First-principles data

Ag3Au3In(10-11) surface (space group R3) by r2SCAN => surface energy 0.9 J/m2
CuMnPt2O6 (space group Cmmm) by r2SCAN+U => ρ_calc 9.06 g cm⁻³, decomposition energy ΔEd (compound minus competing phases) 8 meV atom⁻¹
AlWO4 (space group C2/m), temperature: 300, grain: 50 by Boltzmann equation in PET-MAD, on a structure that the potential relaxed and DFT didn't => average lattice thermal conductivity at 300 K for a grain size of 50 nm (BTE, machine-learning potential) 13.49 W/m·K
cuprous oxide (space group P6422) by r2SCAN => atomic volume 12 Å³ per atom [experiment: Cu2O (Pn-3m): volume 12.97 Å³/atom (diffraction)]